Calculated properties

orthorhombic TaNb$_{2}$N (Cmmm, orthorhombic) | DFT (PBEsol) (remark: without LO-TO splitting) | highest-frequency Γ mode without LO–TO splitting 695 cm⁻¹
Al5PBi2Sb2 (R3m) | PET-OMat-S (machine-learned potential) (remark: without LO-TO splitting) | highest-frequency Γ mode without LO–TO splitting 404 cm⁻¹
Cs2LiInCl6 (P-3m1), +0.75% uniaxial strain along [1-100] | PET-OMat-S (machine-learned potential) (remark: without LO-TO splitting) | highest-frequency Γ mode without LO–TO splitting 309 cm⁻¹ [measured: unstrained Cs2LiInCl6 (R-3m): highest zone-centre phonon 321 cm⁻¹ (powder, Raman)]
hexagonal Sc$_{4}$SnC$_{2}$Se (P$\bar{6}$m2, hexagonal) | MACE-MPA-0 (machine-learned potential) (remark: without LO-TO splitting) | highest-frequency Γ mode without LO–TO splitting 471 cm⁻¹
cubic aluminum tantalate (F$\bar{4}$3m, cubic), fixed AlVO$_{4}$ cell | PBEsol+U (remark: without LO-TO splitting) | highest-frequency Γ mode without LO–TO splitting 1224 cm⁻¹
cubic Ti$_{6}$PdCd (Pm$\bar{3}$, cubic) | HSE06 hybrid DFT (remark: without LO-TO splitting) | highest-frequency Γ mode without LO–TO splitting 303 cm⁻¹
Sr2CaInO (P4/mmm) | MACE-MPA-0 (machine-learned potential) (remark: without LO-TO splitting) | highest-frequency Γ mode without LO–TO splitting 251 cm⁻¹
As2Se3 (P-3m1), +2.4% biaxial strain in the (0001) plane | rVV10 (remark: without LO-TO splitting) | highest-frequency Γ mode without LO–TO splitting 221 cm⁻¹
orthorhombic VPd (Pmma, orthorhombic), under uniaxial strain of +1.5% in the [100] direction | optPBE-vdW (remark: without LO-TO splitting) | highest-frequency Γ mode without LO–TO splitting 227 cm⁻¹
monoclinic InGa$_{3}$P$_{2}$Bi$_{2}$ (Pm, monoclinic) | DFT (PBEsol) (remark: without LO-TO splitting) | highest-frequency Γ mode without LO–TO splitting 319 cm⁻¹
LuAgSSe (R-3m), +1.5% biaxial strain in the (11-20) plane | r2SCAN meta-GGA (remark: without LO-TO splitting) | highest-frequency Γ mode without LO–TO splitting 302 cm⁻¹
TaW4N5 (Amm2) | DFT (PBEsol) (remark: without LO-TO splitting) | highest-frequency Γ mode without LO–TO splitting 591 cm⁻¹
cubic ScHgZnAl (F$\bar{4}$3m, cubic), fixed ScAgZnAl cell | PBEsol+SOC (remark: without LO-TO splitting) | highest-frequency Γ mode without LO–TO splitting 231 cm⁻¹
rhombohedral CdZn$_{3}$Se$_{2}$Te$_{2}$ (R3m, rhombohedral), under uniaxial strain of +1.5% in the [11$\bar{2}$0] direction | Stillinger-Weber (force field) (remark: without LO-TO splitting) | highest-frequency Γ mode without LO–TO splitting 308 cm⁻¹
tetragonal HfTaNbRu$_{3}$ (P4mm, tetragonal) | MACE-MPA-0 (machine-learned potential) (remark: without LO-TO splitting) | highest-frequency Γ mode without LO–TO splitting 177 cm⁻¹
cubic MgHfPtZn (F$\bar{4}$3m, cubic) | HSE06 hybrid DFT (remark: without LO-TO splitting) | highest-frequency Γ mode without LO–TO splitting 269 cm⁻¹
CdI2-type SiS2 (P-3m1), +1% uniaxial strain along [11-20] | optB88-vdW (remark: without LO-TO splitting) | highest-frequency Γ mode without LO–TO splitting 546 cm⁻¹ [measured: unstrained SiS2 (bulk chain structure of edge-sharing tetrahedra, Ibam): highest zone-centre phonon 630 cm⁻¹ (Raman)]
trigonal MgPb$_{7}$SSe$_{7}$ (P3m1, trigonal) | PET-MAD-S 1.6 (machine-learned potential) (remark: doubtful: the cells may differ in a second way, such as a distortion that only some of them made, so their differences needn't come from the stated change; without LO-TO splitting) | highest-frequency Γ mode without LO–TO splitting 256 cm⁻¹
rhombohedral MgSbO$_{3}$ (R$\bar{3}$, rhombohedral) | SevenNet-0 (machine-learned potential) (remark: without LO-TO splitting) | highest-frequency Γ mode without LO–TO splitting 614 cm⁻¹
NbTi2 (Fd-3m) | SevenNet-l3i5 (machine-learned potential) (remark: without LO-TO splitting) | highest-frequency Γ mode without LO–TO splitting 219 cm⁻¹
trigonal La$_{2}$Ag$_{2}$SiSn (P3m1, trigonal) | DFT (PBEsol) (remark: without LO-TO splitting) | highest-frequency Γ mode without LO–TO splitting 235 cm⁻¹
CaTlO6I (P312) | r2SCAN+D3(BJ)-ATM (remark: without LO-TO splitting) | highest-frequency Γ mode without LO–TO splitting 696 cm⁻¹
rhombohedral In$_{2}$Ga$_{3}$P$_{3}$As$_{2}$ (R3m, rhombohedral), ε$_{biax}$ = +1.5% in the (11$\bar{2}$0) plane, all other strains zero | r2SCAN meta-GGA (remark: without LO-TO splitting) | highest-frequency Γ mode without LO–TO splitting 354 cm⁻¹
tetragonal BaPdInSi$_{2}$ (I4mm, tetragonal) | HSE06 hybrid DFT (remark: without LO-TO splitting) | highest-frequency Γ mode without LO–TO splitting 269 cm⁻¹